Calculated properties

| formula | symmetry | system | lab value | method | computed band gap [eV] |
|---|---|---|---|---|---|
| chromium(II) bromide | P42/mnm | - | - | hybrid DFT (HSE06) | 2.8 |
| Ta2MoO6 | P42/mnm | (001) face, 4.3 Å slab | - | DFT (r2SCAN) | 0.0 |
| In4GaP4As | Imm2 | - | - | HISS | 1.7 |
| ZrPdSb | Pnma | - | - | PBEsol+DMFT | 0.0 |
| zinc silicate | I-42m | - | Zn2SiO4 (willemite, R-3): band gap 5.4 eV | DFT (LDA) | 2.5 |
| Sr2ZnNP | P21/m | - | - | DD-PBE0 | 1.5 |
| V2W5 | C2/m | (001) surface, 20.6 Å film | - | r2SCAN+SOC | 0.0 |
| Si | P43212 | - | Si (diamond cubic, Fd-3m): band gap 1.1 eV | SCAN0 | 2.5 |